Computed values

[DFT-LDA] CuAsN2 (I-42d, No. 122): crystal density = 6.393 g/cc, mean nearest-neighbour (NN) spacing = 1.874 Å, lattice parameter along the a axis = 4.513 Å, lattice parameter c = 8.495 Å, average As-site bond length (4 nearest neighbors) = 1.826 Å
[PET-MAD-S 1.6 (machine-learned potential)] rutile (titanium(IV) oxide): elastic constant C44 = 122.2 GPa, Poisson's ratio from the Hill-averaged bulk and shear moduli = 0.270; vs measured: C44 123.8 GPa (single crystal, 300 K), Poisson's ratio 0.27 (rutile, isotropic average)
[GGA-PBEsol] Hf4SnGeSi2O16 (P-4m2), +1.6% uniaxial strain along [001], other dimensions held: σ_uniaxial (tensile > 0) = 6.204 GPa
[r²SCAN] ZnHg5Te6 (P31m): average volume per atom = 34.3 Å^3/atom
[GGA-PBE] Sr2HfSnO6 (strontium hafnium tin oxide) (I4/m, No. 87): lattice parameter along the a axis = 5.769 Å, lattice parameter c = 8.304 Å, crystal density = 6.831 g/cc, mean nearest-neighbour (NN) spacing = 2.188 Å
[GGA-PBEsol] intermetallic YIn3 (Pm-3m, No. 221), pressurized to 10 GPa: N(E) within ~0.2 eV of EF = 0.428 states/eV per atom
[rVV10] B2NP (P-6m2): average volume per atom = 12.7 Å^3/atom
[GGA-PBEsol] HfZr2TiSe8 (I-42m): theoretical Eg^dir = 0.207 eV